Simulation summary

intermetallic Ba2Bi (No. 139), +2% isotropic strain within the (001) plane by PET-OMAD-S (machine-learned potential) -> atomic volume 45 Å³/atom
tantalum niobium vanadium oxide (TaNb2VO10) (No. 6) by r2SCAN -> atomic volume 13 Å³/atom
Ga2PAs (No. 31) by r2SCAN -> atomic volume 22 Å³/atom
TiSi2O6 (C222) by PET-OMat-S (machine-learned potential) -> atomic volume 16 Å³/atom
KAsO3 (Fd-3m), at 4 GPa by PBE -> atomic volume 12 Å³/atom; vs measured: KAsO3 (P21/c) at ambient pressure: volume 17.39 Å³/atom (300 K, diffraction)
magnesium tantalum niobium oxide (MgTaNbO6) (No. 113), -1.5% isotropic strain within the (100) plane by SevenNet-l3i5+D3(BJ) (machine-learned potential) -> atomic volume 11 Å³/atom
Ge7Si (No. 8) by PET-OMat-S (machine-learned potential) -> atomic volume 23 Å³/atom
CdZnAl4O8 (F-43m), +3% uniaxial strain along [110] by PBE -> atomic volume 10 Å³/atom
yttrium tantalum oxide (YTaO4) (No. 4), -1% isotropic strain within the (010) plane by PBE -> atomic volume 12 Å³/atom; vs measured: unstrained YTaO4 (P2/c): volume 12.21 Å³/atom (diffraction)
NbVCN (No. 25), at 4 gigapascals by PET-MAD-S 1.6 (machine-learned potential) -> atomic volume 10 Å³/atom
BaSc2HfO6 (P4/mmm) by PBEsol -> atomic volume 13 Å³/atom
SiGe (No. 194) by revPBE -> atomic volume 19 Å³/atom